{"formula": "scandium oxide (Sc₂O₃)", "sg": "No. 148", "lab value": "Sc2O3 (Ia-3): formation enthalpy = -1870 kJ/mol", "xc": "r2SCAN meta-GGA", "remark": "doubtful: it includes the strain energy of another functional's geometry", "enthalpy of formation [eV/atom]": -3.79}
{"formula": "SiGe3S4Se4", "sg": "P1", "xc": "vdW-DF2", "calculated maximum bandgap in the neighbourhood of the Fermi energy [eV]": 1.379, "calculated HOMO-LUMO gap [eV]": 1.379}
{"formula": "ordered Hf₀.₁₂₅Ti₀.₈₇₅Si", "sg": "No. 6", "xc": "r2SCAN meta-GGA", "DOS within ~0.4 eV of EF [states/eV per atom]": 0.363}
{"formula": "indium antimonide (InSb)", "lab value": "volume = 34.12 Å³/atom (diffraction)", "xc": "PET-OMAD-S+D3(BJ) (machine-learned potential)", "V/N [Å³ per atom]": 33.3}
{"formula": "A15 V₃Ga", "xc": "DFT (PBE)", "remark": "doubtful", "DOS within ~0.4 eV of EF [states/eV per atom]": 1.464, "spin polarisation of the electronic states near the Fermi level [%]": -6.75}
{"formula": "(010)-oriented ordered GeS₀.₅Te₀.₅ surface", "sg": "No. 8", "case": "thickness t = 9.9 Å", "xc": "HSE06@PBE", "EA [eV]": 3.95}
{"formula": "ordered In₀.₅Ga₀.₅Se", "sg": "No. 164", "case": "Zn_{In} defect, 1 of 8 replaced", "xc": "PBE+D3(BJ)", "lattice constant a [Å]": 3.899, "lattice parameter c [Å]": 16.14, "doped-site bond distance d_avg, averaged over the 4 nearest neighbours [Å]": 2.459, "volumetric strain based on volume per atom [%]": -1.923}
{"formula": "(112̄0)-oriented ordered Cd₀.₅Zn₀.₅O surface", "sg": "No. 156", "case": "thickness t = 3.4 Å", "xc": "DFT (PBEsol)", "remark": "doubtful: it includes the strain energy of another functional's geometry", "E_surf [J/m²]": 0.82}